First-principles data

At the PET-OMAD-S (machine-learned potential) level, CuAu-ordered GaAs0.5P0.5 shows a bulk modulus K of 72 GPa.
At the PET-OMAD-S (machine-learned potential) level, L10 PdPt shows a bulk modulus K of 238 GPa.
According to PET-OMAD-S (machine-learned potential), half-Heusler titanium nickel stannide has a bulk modulus K of 125 GPa. When TiNiSn (F-43m) is measured, the bulk modulus is 124.9 GPa.
At the DFT (LDA) level, rocksalt potassium iodide shows a bulk modulus K of 16 GPa. When KI (Fm-3m) is measured, the bulk modulus is 12.7 GPa (4.2 K).
At the DFT-r2SCAN level, Ti2InB [P63/mmc] shows a bulk modulus K of 111 GPa.
According to DFT-PBEsol, B1 aluminium nitride has a bulk modulus K of 262 GPa. Experimentally, it has a bulk modulus of 221 GPa (rocksalt).
According to PET-OMAD-S (machine-learned potential), TiCuAl [I4mm] has a bulk modulus K of 119 GPa.
According to DFT-PBEsol, ordered CdSe0.25Te0.75 [P-4m2] has a bulk modulus K of 44 GPa.
According to DFT-PBEsol, TiZrVC2 [R3m] has a bulk modulus K of 166 GPa.
According to DFT-PBEsol, ordered Sc0.25Ga0.25Al0.5N [P4mm] (+2% uniaxial strain along [001]) has a bulk modulus K of 217 GPa.
At the DFT-PBEsol level, ordered Nb0.5Ta0.5N [P-3m1] shows a bulk modulus K of 340 GPa.
At the DFT-PBEsol level, KYS2 [R-3m] (at 6 GPa) shows a bulk modulus K of 73 GPa.
At the PET-MAD-S 1.6 (machine-learned potential) level, AuGa2 [Fm-3m] shows a bulk modulus K of 88 GPa.
According to PET-OMAD-S (machine-learned potential), ordered Sr0.25Ca0.75S [Pm-3m] has a bulk modulus K of 57 GPa.
According to DFT-PBEsol, SnPbTe2 [P4/mmm] has a bulk modulus K of 47 GPa.
At the DFT-PBEsol level, BN [Fm-3m] shows a bulk modulus K of 401 GPa. Measurements on BN (zincblende, F-43m) find a bulk modulus of 381 GPa (single crystal, Brillouin scattering).
At the DFT-PBEsol level, TiMo2CN2 [P-6m2] shows a bulk modulus K of 346 GPa.
At the PET-OMAD-S (machine-learned potential) level, Cd4Te3S [Cm] shows a bulk modulus K of 43 GPa.
According to PET-OMat-S (machine-learned potential), TiCrC2 [R-3m] has a bulk modulus K of 232 GPa.
According to DFT-PBEsol, indium monoiodide [Cmcm] (at 3 GPa) has a bulk modulus K of 37 GPa.
At the DFT (LDA) level, RbYS2 [R-3m] shows a bulk modulus K of 52 GPa.
At the DFT-r2SCAN level, VW2MoC4 [Pmm2] shows a bulk modulus K of 360 GPa.
At the DFT-PBEsol level, Nb6SnPb [Pm-3] shows a bulk modulus K of 174 GPa.
According to MACE-MPA-0+D3(BJ) (machine-learned potential), rocksalt barium monosulfide [Fm-3m] has a bulk modulus K of 46 GPa. In the lab, BaS (Fm-3m) shows a bulk modulus of 55.1 GPa (powder, isothermal, pressure derivative assumed 5.5, static compression).